Computed values

With PBEsol, we obtain for R-Nb2O5 in C2/m, No. 12 (under uniaxial strain of -1% in the [010] direction) a volume per atom of 13.8 Å³/atom. Measurements on unstrained Nb2O5 (C2/m) find a volume of 14.64 Å³/atom (diffraction).